First-principles data

r2SCAN predicts that monoclinic La₅Pt₂O₁₂ (No. 12) has a mean atomic volume of 15.5 Å^3/atom.
r2SCAN predicts that rhombohedral Sc₂SBr₂ (No. 166) has an energy of the first peak relative to the first inflection point of 0.7 eV.
r2SCAN predicts that Ti3SnO8 (P2) has a density of 5.07 g cm⁻³, a ΔE vs. competing phases of 23 meV per atom and a cohesive energy of the solid of 6.28 eV per atom.
Meep, on r²SCAN+U with the gap of HSE06 gives tetragonal Ba₂CuGe₂O₇ (No. 113) a wire-grid PER at 248 nm of 0.9 dB and a WGP transmittance at 248 nm of 95 %.
r2SCAN predicts that rhombohedral KPd₂O₃ (No. 166) has a shear modulus of 31 GPa and an elastic modulus of 81 GPa.
r2SCAN predicts that L12 Ti₃Al (No. 221) has a largest site-resolved magnetic moment of 0.45 μB, a net magnetization of 0.00 T, a magnitude of the spin polarisation of the Fermi-level density of states of 0.00 % and an energetic preference for ferromagnetism over the lowest-lying alternative ordering of -5 meV per magnetic atom.
HSE06 predicts that monoclinic AlNbO₄ (No. 13) has a theoretical E_g^dir of 5.01 eV, a density of 5.11 g cm⁻³ and a ΔE vs. competing phases of 38 meV per atom.
r²SCAN's bands fitted to HSE06's (with spin-orbit coupling) predicts that orthorhombic BaLaCuTe₃ (No. 62) has a HSE06+SOC band gap of the bands used of 1.17 eV.
Boltzmann equation in r²SCAN predicts that orthorhombic Ta₂Pd₃Se₈ (No. 55) has an off-diagonal share of the lattice thermal conductivity at 300 K from r2SCAN Boltzmann transport of 0.97 %, a ratio of largest to smallest principal lattice thermal conductivity at 300 K from the phonon Boltzmann equation at the r²SCAN level of 11.62, a minimum over directions of the lattice thermal conductivity κ_l at 300 K from r2SCAN Boltzmann transport of 1.73 W m⁻¹ K⁻¹, a mean ratio of phonon line width to phonon frequency at 300 K (DFT-BTE, r2SCAN) of 0.72 % and a lattice thermal conductivity (κ_xx + κ_yy + κ_zz)/3 at 300 K (r2SCAN, BTE) of 8.19 W m⁻¹ K⁻¹.
DD-RSH-CAM with spin-orbit coupling predicts that trigonal BiGaTeO₆ (No. 149) has a theoretical DD-RSH-CAM E_g(min. direct) − E_g(fundamental) of 0.03 eV.
r2SCAN gives the (121) surface plane of tetragonal CdZnGe₂P₄ (No. 82) a surface energy γ of 0.82 J/m2.
r2SCAN gives cotunnite HfO₂ (No. 62) a mean atomic volume of 9.9 Å^3/atom. As measured, HfO2 (P21/c) has a volume of 11.53 Å³/atom (diffraction).
HSE06 gives LaCdSbO (P4/nmm) a formation energy from the elements of -1.83 eV per atom.
PBEsol predicts that tetragonal ErRh₂B₂C (No. 139) has a mean atomic volume of 11.9 Å^3/atom.
PBEsol gives orthorhombic HfCrB₄ (No. 65) a density of 8.70 g cm⁻³, a ΔE vs. competing phases of 42 meV per atom and a Fermi-level density of states of 0.30 per eV per atom.
r2SCAN gives FeRh3 (P63/mmc) a bulk modulus B of 243 GPa.
phonons alone in r²SCAN, at 300 K predicts that TbNi3CuB (P6/mmm) has a r2SCAN electron mean free path at 300 K of 8.4 nm.
r2SCAN predicts that monoclinic La₅Au₂ (No. 15) has a density of 7.82 g cm⁻³, a ΔE vs. competing phases of 24 meV per atom, a cohesive energy of the solid of 4.30 eV per atom and a Fermi-level density of states of 1.03 per eV per atom.
r²SCAN+rVV10 gives monoclinic Mg₂Ge₃O₈ (No. 12) a bulk modulus B of 165 GPa.
r2SCAN gives tetragonal La₃Nb₂N₆ (No. 139) a ratio of the second-largest to the largest principal plasma energy of 1, a flat-surface solar absorptance of 68 %, a luminous transmittance in daylight (10 nm film) of 60 %, a negative of the ratio of the real to the imaginary part of the permittivity at 633 nm of 0.00, a R(633 nm) of 25 % and an absolute reflectance anisotropy between polarizations at 633 nm of 2 points.
r2SCAN gives RuSbO4 (I41md) a bulk modulus B of 229 GPa.
r2SCAN predicts that monoclinic Cu₂CdSnSeS₃ (No. 8) has a density of 5.04 g cm⁻³, a ΔE vs. competing phases of 17 meV per atom and a cohesive energy of the solid of 3.44 eV per atom.
r²SCAN, with HSE06's ε∞ gives KO3 (I4/mcm) a static dielectric constant of 4.7.
r2SCAN gives orthorhombic Co₂CuGe₂ (No. 51) a net magnetization of 0.18 μB per atom.
G₀W₀@r²SCAN predicts that rhombohedral In₃Te₂Se₂ (No. 166) (start: r²SCAN) has a hot-electron lifetime at 2 eV (G0W0) of 4.5 fs, an electron IMFP at 2 eV (G0W0) of 1.8 nm, an inelastic lifetime τ of 2 eV holes in the G0W0 approximation of 7.6 fs, an inelastic mean free path (IMFP) of 2 eV holes from G₀W₀ of 3.4 nm and an electron IMFP at 5 eV (G0W0) of 1.4 nm.
r2SCAN predicts that orthorhombic ZrMoAl (No. 63) has a shear modulus of 60 GPa and an elastic modulus of 160 GPa.
r2SCAN predicts that the (210) surface plane of Heusler Co₂MnGa has a work function of 4.30 eV.
r2SCAN gives Ho2Ni2Al (Immm) a density of 8.66 g cm⁻³, a ΔE vs. competing phases of -10 meV per atom and a Fermi-level density of states of 0.55 per eV per atom.
Eliashberg theory (on r²SCAN's linear response, with PBEsol's spin-orbit correction) gives kotulskite (PdTe) (No. 194) a ξ_0 (clean limit, r2SCAN + any SOC correction) of 102 nm, a λ⟨ω²⟩ (r2SCAN, with any SOC correction) of 96 meV² and an Allen–Dynes logarithmic average frequency of 9.3 meV.
r2SCAN gives rhombohedral MgHfN₂ (No. 166) a mean atomic volume of 11.2 Å^3/atom.
r2SCAN gives rhombohedral Sc₂O₃ (No. 167) a bulk modulus B of 189 GPa. In experiments on Sc2O3 (Ia-3), the bulk modulus is 189 GPa (powder, equation of state).
r2SCAN gives PtTe (R-3m) an electrical resistivity due to phonon scattering at 300 K in the direction of highest conductivity, calculated with r²SCAN of 10.79 μΩ cm, a resistivity ratio of the least conductive to the most conductive direction at the r2SCAN level of 2.21, a phonon contribution to the resistivity at 77 K (Ziman formula, r2SCAN meta-GGA) of 2.65 μΩ cm, a r2SCAN relative temperature coefficient of the electron-phonon resistivity, d(ln ρ)/dT, at 300 K of 0.347 % per K, a Drude mean free time of electrons at 300 K from the r2SCAN functional of 10.7 fs and a Drude plasma frequency calculated with r2SCAN of 5.87 eV.